Computed values

HSE06 run on ZnAg₂MgBa (Imm2) finished: density of states within about 0.2 eV of the Fermi level = 0.419 states/eV per atom
vdW-DF2 run on VBa₂O₄ (I4/mmm), +1% biaxial strain in the (100) plane finished: net magnetic moment = 0.14 μB/atom
HISS run on BaSrZr2O6 (Imm2) finished: lowest optical phonon at the zone centre (negative if imaginary) = 10.56 cm⁻¹
PBEsol run on Mg2PbGeN4 (Pmn21), on the lattice of Mg2SnGeN4 finished: lowest optical phonon at the zone centre (negative if imaginary) = 70.37 cm⁻¹
LDA run on HfSb2 (P4/nmm) (remark: doubtful: it includes the strain energy of another functional's geometry) finished: formation energy = -0.41 eV/atom
MACE-MPA-0 (machine-learned potential) run on 3R-InAgO₂, +2% uniaxial strain along [11-20] (remark: without LO-TO splitting) finished: highest zone-center phonon frequency = 519 cm-1; vs experimental value: unstrained InAgO2 (3-layer polytype, R-3m): highest zone-centre phonon = 614 cm⁻¹ (powder, Raman)
r2SCAN run on Hg₅Mg₂Se₂Te₅ (R3m) finished: density = 6.643 g/cm³, mean distance to the nearest neighbour = 2.754 Å, lattice constant a = 4.546 Å, lattice constant c = 77.41 Å, mean distance from the Hg site to its 4 nearest neighbours = 2.803 Å
r²SCAN+D3(BJ)-ATM run on CsP₃ (I4/mcm) finished: lowest optical phonon at the zone centre (negative if imaginary) = 11.43 cm⁻¹, mean electronic relative permittivity = 4.308, long-wavelength refractive index (mean over directions) = 2.076